{"compound": "ScAl2N3", "space_group": "I-4m2", "system": "uniaxially strained by +2% along [001]", "method": "WC", "volume [Å³/atom]": 12}
{"compound": "Mg3Cu2In", "space_group": "P4/mmm", "system": "-0.75% isotropic strain within the (001) plane", "method": "r2SCAN meta-GGA", "volume [Å³/atom]": 18}
{"compound": "La4NiIn3", "space_group": "Pmm2", "method": "PET-OMat-S (machine-learned potential)", "volume [Å³/atom]": 30}
{"compound": "Rh7In", "space_group": "Fm-3m", "method": "DFT (PBEsol)", "volume [Å³/atom]": 14}
{"compound": "InBPSb", "space_group": "R3m", "method": "r2SCAN meta-GGA", "volume [Å³/atom]": 22}
{"compound": "MgHfSiO5", "space_group": "C2/c", "method": "DFT-LDA", "volume [Å³/atom]": 12}
{"compound": "LaRu2SiAs", "space_group": "I4mm", "system": "+1% isotropic strain within the (001) plane", "method": "MS-B86bl", "volume [Å³/atom]": 18}
{"compound": "TiTaW2", "space_group": "F-43m", "method": "r2SCAN meta-GGA", "volume [Å³/atom]": 16}
{"compound": "Sr8RuIr3", "space_group": "Pm-3m", "method": "r2SCAN meta-GGA", "volume [Å³/atom]": 31}
{"compound": "Ba2SrCa", "space_group": "Imm2", "method": "PET-OMAD-S (machine-learned potential)", "volume [Å³/atom]": 51}
{"compound": "InAl3N3As", "space_group": "R3m", "system": "+1.5% isotropic strain within the (0001) plane", "method": "DFT-LDA", "volume [Å³/atom]": 14}
{"compound": "Pb3SnSe4", "space_group": "P4/mmm", "method": "r2SCAN meta-GGA", "volume [Å³/atom]": 29}
{"compound": "GaIn3As3Sb", "space_group": "Cm", "method": "WC", "volume [Å³/atom]": 29}
{"compound": "chalcopyrite zinc germanium arsenide", "space_group": "I-42d", "method": "r2SCAN-L", "volume [Å³/atom]": 23, "expt.": "volume 22.40 Å³/atom (diffraction)"}
{"compound": "Cd3Hg3Se2TeS3", "space_group": "Cm", "method": "r2SCAN meta-GGA", "volume [Å³/atom]": 28}
{"compound": "zinc-blende boron phosphide", "method": "PBEsol+D3(BJ)", "volume [Å³/atom]": 11, "expt.": "volume 11.77 Å³/atom (diffraction)"}
{"compound": "LiYSeTe", "space_group": "R3m", "method": "r2SCAN meta-GGA", "volume [Å³/atom]": 26}
{"compound": "La2SSeH2", "space_group": "P-3m1", "method": "HSE06 hybrid DFT", "volume [Å³/atom]": 19}
{"compound": "Rb3Ag2AuCl6", "space_group": "C2/m", "method": "DFT (PBEsol)", "volume [Å³/atom]": 42}
{"compound": "BaO (barium monoxide)", "space_group": "P63/mmc", "system": "hexagonal wurtzite as starting point", "method": "DFT-LDA", "volume [Å³/atom]": 23}
{"compound": "A15 V3Ir", "method": "HISS", "volume [Å³/atom]": 13, "expt.": "volume 13.70 Å³/atom (diffraction)"}
{"compound": "SiC (silicon carbide)", "space_group": "Cmmm", "method": "r2SCAN+D3(BJ)", "volume [Å³/atom]": 14, "expt.": "SiC (27-layer polytype, R3m): volume 10.34 Å³/atom (diffraction)"}
{"compound": "WPt2Ni2", "space_group": "C2/m", "method": "DFT (PBEsol)", "volume [Å³/atom]": 13}
{"compound": "SrPb5Te6", "space_group": "C2/m", "system": "under an applied pressure of 3 GPa", "method": "optB88-vdW", "volume [Å³/atom]": 34}
{"compound": "PtN2O2", "space_group": "R-3m", "system": "under an applied pressure of 3 GPa", "method": "rev-vdW-DF2", "volume [Å³/atom]": 13}
{"compound": "LaLuFe2O6", "space_group": "R32", "method": "PET-OMat-S (machine-learned potential)", "volume [Å³/atom]": 12}
{"compound": "Ca2MgZnGa4Al2", "space_group": "C222", "method": "r2SCAN meta-GGA", "volume [Å³/atom]": 20}
{"compound": "Er2PdAg", "space_group": "P4/mmm", "method": "r2SCAN meta-GGA", "volume [Å³/atom]": 22}
{"compound": "PbSi5C2", "space_group": "Amm2", "method": "GFN1-xTB (tight binding)", "volume [Å³/atom]": 17}
{"compound": "Lu3AsS2", "space_group": "P-3m1", "method": "PET-OMat-S (machine-learned potential)", "volume [Å³/atom]": 21}
{"compound": "GaNbO4 (gallium niobate)", "space_group": "Cmcm", "method": "vdW-DF-C09", "volume [Å³/atom]": 12, "expt.": "GaNbO4 (C2): volume 12.59 Å³/atom (diffraction)"}
{"compound": "TiRh7", "space_group": "Fm-3m", "system": "+3% isotropic strain within the (001) plane", "method": "PET-MAD-S 1.6 (machine-learned potential)", "volume [Å³/atom]": 14}